DFT results

MACE-MPA-0 (machine-learned potential) run on Ca1 Hf1 O6 Pb1 Ti1 (space group P4̄2₁m) finished: volume = 13 Å^3/atom
GGA-PBEsol run on LaScO3 (space group R-3c), at 3 GPa finished: volume = 13 Å^3/atom [lab value: LaScO3 (Pnma) at ambient pressure: volume = 13.31 Å³/atom (diffraction)]
GGA-PBE run on Cd2 F6 K1 Rb1 (space group Fm3̄m) finished: volume = 18 Å^3/atom
SevenNet-l3i5 (machine-learned potential) run on ZrSiSe4 (space group Cmmm) finished: volume = 24 Å^3/atom
PET-OMat-S (machine-learned potential) run on D022 vanadium trialuminide finished: volume = 15 Å^3/atom
GGA-PBEsol run on Al1 As1 In2 P2 (space group I4̄m2) finished: volume = 24 Å^3/atom
GFN1-xTB (tight binding) run on As1 B6 N5 (space group R32), at 4.5 GPa finished: volume = 9 Å^3/atom
AM05 run on Cd3 Mg1 O4 (space group P3m1) finished: volume = 15 Å^3/atom
GGA-PBEsol run on Ba1 O2 P1 Ta1 (space group P4/mmm) finished: volume = 17 Å^3/atom
SevenNet-l3i5 (machine-learned potential) run on alpha-GaAsO4 (space group P3121), -1% biaxial strain in the (0001) plane finished: volume = 14 Å^3/atom [lab value: unstrained GaAsO4 (P3121): volume = 13.63 Å³/atom (293 K, diffraction)]
PBE+U run on Cs1 Mn2 O3 (space group R3̄m) finished: volume = 20 Å^3/atom
GFN1-xTB (tight binding) run on Bi4 Se1 Te2 (space group R3̄m), -0.8% strain applied along the [11̄00] axis finished: volume = 30 Å^3/atom
PET-MAD-S 1.6+D3(BJ) (machine-learned potential) run on Au1 S3 Sb1 (space group C2/c) finished: volume = 22 Å^3/atom
GGA-PBEsol run on Ga2 In1 N4 Sc1 (space group P2/m) finished: volume = 11 Å^3/atom
r2SCAN meta-GGA run on Al1 In1 O3 (space group P6₃/mmc) finished: volume = 11 Å^3/atom
GGA-PBEsol run on Mo3 N4 W1 (space group P6̄m2), -3% strain applied along the [0001] axis finished: volume = 10 Å^3/atom
r2SCAN meta-GGA run on Hg4Zn4S5Se3 (space group Cm) finished: volume = 24 Å^3/atom
PBE+U run on colquiriite-type LiSrCrF₆ finished: volume = 14 Å^3/atom
DFT-LDA run on Ag3 Li4 Na1 S4 (space group P4̄3m), biaxially strained by +1% in the (001) plane finished: volume = 17 Å^3/atom
optB88-vdW run on Pb2 S1 Se1 (space group Amm2) finished: volume = 29 Å^3/atom
SevenNet-l3i5 (machine-learned potential) run on spinel cadmium aluminum selenide finished: volume = 24 Å^3/atom [lab value: CdAl2Se4 (I-4): volume = 25.20 Å³/atom (diffraction)]
GGA-PBEsol run on In3 Sb1 (space group Fm3̄m) finished: volume = 26 Å^3/atom
PET-OMAD-S (machine-learned potential) run on GST (space group Cm), biaxially strained by +3.6% in the (100) plane finished: volume = 32 Å^3/atom
MACE-MPA-0+D3(BJ) (machine-learned potential) run on Al1 Ga2 N3 (space group P3m1), biaxially strained by +4.5% in the (0001) plane finished: volume = 12 Å^3/atom
GGA-PBE run on As1 B1 Ga1 Sb1 (space group Pmm2) finished: volume = 21 Å^3/atom
r2SCAN meta-GGA run on C1 Ge5 (space group P3m1) finished: volume = 19 Å^3/atom
Stillinger-Weber (force field) run on S1 Se1 Zn2 (space group P3m1), -1% strain applied along the [112̄0] axis finished: volume = 21 Å^3/atom
r2SCAN meta-GGA run on NaMgF3 (space group Pnma) finished: volume = 11 Å^3/atom [lab value: volume = 11.31 Å³/atom (diffraction)]
GGA-PBE run on O5 Si1 W1 (space group I4mm), at 8 GPa finished: volume = 14 Å^3/atom
DFT-LDA run on Fe1 Ge1 Sn1 (space group Ima2), FM finished: volume = 16 Å^3/atom
SCC-DFTB (tight binding) run on lonsdaleite silicon, +2.4% strain applied along the [11̄00] axis finished: volume = 21 Å^3/atom [lab value: unstrained Si (Fd-3m): volume = 20.02 Å³/atom (298 K, diffraction)]
GGA-PBEsol run on VMoGe4 (space group P21/m), -3% uniaxial strain along [100] finished: volume = 15 Å^3/atom